- PdGa₂F₈ (space group No. 12): rev-vdW-DF2 (remark: doubtful) CBM effective mass 4.65 m_0
- Li2Ti3VO8 (space group P4332): DFT (PBEsol) (remark: not the ground state) magnetization M 0.18 Bohr magnetons per atom
- CoRu2Cu (space group P4/mmm): DFT (PBEsol) DOS within ~0.2 eV of E_F 1.213 states/eV per atom, average Fermi velocity 3.246 10⁵ m/s, spin polarisation in the vicinity of the Fermi level -13.08 %, G_Hill 119.1 GPa, isotropic Young's modulus in the Voigt–Reuss–Hill (VRH) scheme 310.6 GPa, C11 409.3 GPa
- NbCoSe₂ (space group No. 115), biaxially strained by +2.4% in the (001) plane: r²SCAN+rVV10 magnetization M 0.15 Bohr magnetons per atom
- Ni₅Al₆ (space group No. 71): EAM (force field) bulk elastic modulus 152 GPa
- ZrSnTe₁₀ (space group No. 38): DFT-LDA computed E_g 0.00 eV
- SiO₂ (space group No. 182), [0001] axis strained uniaxially by -0.8%: HSE06 hybrid DFT mean transverse normal strain 0.321 %
- Y4Ta3NbO16 (space group C2): mBJ computed E_g 4.45 eV
- Chevrel-phase Mo₃Te₄, (112̄0) in-plane biaxial strain of +1.6%, no out-of-plane cell relaxation: HSE06 hybrid DFT computed E_g 0.00 eV [experimental value: unstrained Mo3Te4 (hR15, R-3): band gap = 0 eV (a metal, no gap)]
- Pb₂BiTaO₆ (space group No. 12), biaxially strained by -2% in the (100) plane: DFT (PBEsol) hole conductivity effective mass (directional harmonic mean) 0.478 m_0, ΔE vs. the undeformed cell 10.36 meV atom⁻¹, mean in-plane stress (negative in compression) -5.462 GPa
- chalcopyrite CuInTe₂, uniaxially strained by -2.25% along [001], zero transverse strain: HSE06 hybrid DFT computed minimum direct energy gap 1.082 eV, ΔE vs. the undeformed cell 3.397 meV atom⁻¹, uniaxial stress (tension positive) -1.533 GPa [experimental value: unstrained CuInTe2 (I-42d): band gap = 0.95 eV]
- H₄CrO₂I₂ (space group No. 53), under an applied pressure of 2.5 GPa: r²SCAN+rVV10 lattice parameter along the a axis 8.362 Å, unit cell dimension b 4.079 Å, unit-cell edge length c 7.967 Å, mass density 4.178 g cm⁻³, mean nearest-neighbour distance 1.420 Å, average nearest-neighbor distance at the 2-coordinate Cr site 2.006 Å